Calculated properties

the TcSc2Li (111) surface (space group Fm-3m, no. 225) was studied in DFT-r2SCAN, where its surface energy σ equals 1.26 J/m2.

the full-Heusler Ga2RhLi (110) surface was studied in r²SCAN+rVV10, where its surface energy σ equals 1.25 J/m2.

L21 InAu2Sc was studied in DFT-PBEsol, where its K_0 equals 121 GPa.

Within r²SCAN+rVV10, ZnAu2Zr (space group Fm-3m, no. 225) is found to have an elastic shear modulus of 22 GPa and an elastic modulus (E) of 63 GPa.

Within DFT-r2SCAN, the Au2Sc (110) surface (space group I4/mmm, no. 139) is found to have a WF of 4.25 eV.

Within DFT-r2SCAN, AuScSi (space group P-6m2, no. 187) is found to have a ρ of 8.46 g/cc, an energy relative to the most stable decomposition products of -58 meV per atom, a cohesive energy E_c of 4.84 eV per atom and a N(E_F) of 0.12 per eV per atom.

the Mg2LaGe2 (110) surface (space group P4/mmm, no. 123) was studied in DFT-r2SCAN, where its surface energy σ equals 1.00 J/m2.

W2B (space group I4/mcm) was studied in r²SCAN+rVV10, where its net magnetization equals 0.00 μB per atom.

FeSi31 (space group I-43m) was studied in DFT-HSE06, where its computed bandgap energy equals 1.15 eV.

Within r²SCAN+rVV10, the (100) surface of Ti3SnC (space group Pm-3m) is found to have a surface energy σ of 1.82 J/m2.

Ta3YO9 (space group P21/m, no. 11) was studied in DFT-r2SCAN, where its computed smallest direct gap equals 4.04 eV.

the AgBa2O2Cl (10-14) surface (space group R-3m, no. 166) was studied in r²SCAN+rVV10, where its surface energy σ equals 0.51 J/m2.

Within the study of a defect in HSE06 (on r²SCAN's structures), a Bi substitutional on Ga in beta-Ga2O3 (space group C2/m, no. 12) is found to have a HSE06 donor charge transition level below the conduction band minimum of 2.15 eV and a min(E_T − E_V, E_C − E_T) for the deepest defect level in HSE06 of 2.03 eV.

the Co2CaSi2 (001) surface (space group I4/mmm, no. 139) (ISPIN = 1) was studied in r²SCAN+rVV10, where its surface energy σ equals 1.61 J/m2.

Tl3PO4 (space group P63) was studied in DFT-r2SCAN, where its computed bandgap energy equals 2.97 eV.

Within DFT-r2SCAN, the (211) surface of ScAu (space group Pm-3m) is found to have a surface energy σ of 1.31 J/m2.

Within DFT-HSE06, AuLu8Na7S16 (space group C2/m, no. 12) (ISPIN = 1) is found to have a computed bandgap energy of 2.79 eV.

Within r²SCAN+rVV10, the RuB2-type OsB2 (110) surface is found to have a surface energy σ of 2.46 J/m2.

The (100) surface of Ta2OsB2 (space group P4/mnc) was studied in r²SCAN+rVV10, where its WF equals 4.28 eV.

the Ga2Mg2Ac (110) surface (space group P4/mmm, no. 123) was studied in DFT-r2SCAN, where its WF equals 3.47 eV.

Within r²SCAN+rVV10, the Sn2RhCa (010) surface (space group Cmcm, no. 63) is found to have a WF of 3.06 eV.

the AlHfAu2 (211) surface (space group Fm-3m, no. 225) was studied in r²SCAN+rVV10, where its WF equals 4.23 eV.

The (112) surface of ZrIn3 (space group I4/mmm) was studied in r²SCAN+rVV10, where its surface energy σ equals 1.24 J/m2.

M'-TaYO4 was studied in GW (G0W0 from r²SCAN), where its computed bandgap energy equals 6.29 eV. Experimentally, it has a band gap of 5.1 eV (powder, absorption edge and luminescence excitation).